compound	symmetry	case	theory	remark	result	observed
YNbO4	P2/c	neutral Nb vacancy, 24-atom cell	GGA-PBEsol	-	average outward displacement of the defect's nearest neighbors 0.240 Å; maximum host-atom displacement 0.658 Å	-
Nb2CN	Pm	-	r²SCAN	-	cell length a 6.295 Å; lattice parameter b 3.150 Å; c-axis length 8.925 Å	-
PdAuSn$_2$	-	thin (10$\bar{1}$0)-oriented layer, roughly 15 Å in thickness, outermost Sn sites occupied by Bi	GGA-PBE	-	mean distance to the closest neighbouring atom 2.761 Å; geometric thickness (center to center of the outermost atoms) 13.42 Å; first-neighbor distance from a substitutional site to the film's host atoms 2.838 Å	-
WMoSe$_2$Te$_2$	P3m1	-	HSE06@PBE	-	computed widest DOS gap near the Fermi level E$_F$ 1.145 eV; computed ε(lowest unoccupied) − ε(highest occupied) 1.145 eV	-
MgCdZnCuO$_4$	Pm	-	GGA-PBE	doubtful: it includes the strain energy of another functional's geometry	E$_{mix}$ (ref. MgCdZn$_2$O$_4$ and MgCdCu$_2$O$_4$, both Pm) 12.41 meV per atom	-
rock-salt TaC	Fm-3m	(110) surface, 9.4 Å film	RPBE	-	computed E$_{gap}$ 0.0 eV	-
Sb$_4$Se$_3$S$_3$	Pmn2$_1$	2D form, 1L	HSE06@PBE	doubtful	valence band maximum below the vacuum level 5.7 eV	-
cadmium thiochromite	I4$_1$/amd	-	PBEsol+U	-	largest local magnetic moment (spin contribution) 3.216 μ_B	CdCr2S4 (normal cubic spinel, Fd-3m): ordered moment = 3 μB (single crystal, for Cr, 2 K, SQUID magnetometry)
VMoN2	P-6m2	-	PET-MAD-S 1.6 (machine-learned potential)	-	formation enthalpy -0.9 eV per atom	-
FeB-type TiSi	Pnma	(100) surface, 13.1 Å film	WC	-	electronic density of states near the Fermi level (within about 0.2 eV) 0.552 states/eV per atom	-
nisbite (nickel diantimonide)	-	(001) slab, film thickness 11.7 Å	r2SCAN+rVV10	-	electronic density of states near the Fermi level (within about 0.2 eV) 0.515 states/eV per atom	-
calcium subnitride	R$\bar{3}$m	-	GGA-PBEsol	-	formation enthalpy -0.9 eV per atom	-
La$_3$AlO$_6$	Cmc2$_1$	-	mBJ	doubtful	hole effective mass (harmonic mean over directions) 2.463 m_0	-
hcp metallic silver	P6$_3$/mmc	neutral Ag$_{\mathrm{i}}$, 36-atom supercell, elemental reference states	GGA-PBE	doubtful: it includes the strain energy of another functional's geometry	energy of formation 5.1 eV	-
SnSi$_3$	Fmm2	(010) slab, film thickness: 19.3 Å, termination: H	rSCAN	-	valence band maximum below the vacuum level 4.5 eV	-
TiNbCN	P4/mmm	-	GGA-PBEsol	-	V/N 10 Å³ per atom	-
PdRuSi	P$\bar{6}$2m	-	GGA-PBEsol	-	formation enthalpy -0.4 eV per atom	-
Al3AsN2	Cmc21	-	MACE-MPA-0 (machine-learned potential)	-	shear modulus (VRH average) 57.78 GPa; VRH Young's modulus 153.1 GPa; maximum phonon frequency at Γ (simulation cell) 634.5 cm-1; ν$_{VRH}$ 0.325; speed of sound (longitudinal, polycrystalline) 7.753 km/s; isotropic aggregate V$_S$ 3.951 km/s	-
hexagonal lanthanum sesquioxide	-	(0001) slab, film thickness 18.1 Å	GGA-PBEsol	-	conduction band minimum below the vacuum level 1.6 eV	La2O3 (P-3m1): electron affinity = 1.9 eV
magnesium titanium trioxide	-	neutral V$_{\mathrm{O}}$ in a sheet, supercell of 30 atoms	r²SCAN	doubtful	valence band maximum below the vacuum level 3.2 eV	-
dicopper sulfide	P4$_3$2$_1$2	(001) slab, film thickness 13.0 Å	GGA-PBEsol	-	specific surface energy 0.6 J/m^2	-
Mn$_2$AlSb	P2$_1$	(001) slab, film thickness 9.9 Å	GGA-PBE	-	mean distance to the closest neighbouring atom 2.583 Å; z$_{max}$ − z$_{min}$ of the slab's atomic positions 9.276 Å; shortest interatomic distance 2.535 Å	-
WMo4	Fmmm	(010) surface, 8.9 Å film	GGA-PBEsol	-	work function 4.8 eV	-
Ba$_2$CoMnO$_5$	P4/mmm	-	WC	-	V/N 13 Å³ per atom	-